DFT results

Tersoff (force field) run on diamond (C) finished: atomic volume = 5.7 Å³ per atom; vs expt.: volume 5.67 Å³/atom (diffraction)
DFT-r2SCAN run on Ag₂AuAl in P3m1, trigonal, at 2.5 GPa finished: atomic volume = 16.5 Å³ per atom
DFT-PBE run on ordered Si₀.₅Sn₀.₅ in P6̄m2, hexagonal finished: atomic volume = 27.8 Å³ per atom
PBE+D3 run on zinc-blende BP finished: atomic volume = 11.6 Å³ per atom; vs expt.: volume 11.68 Å³/atom (diffraction)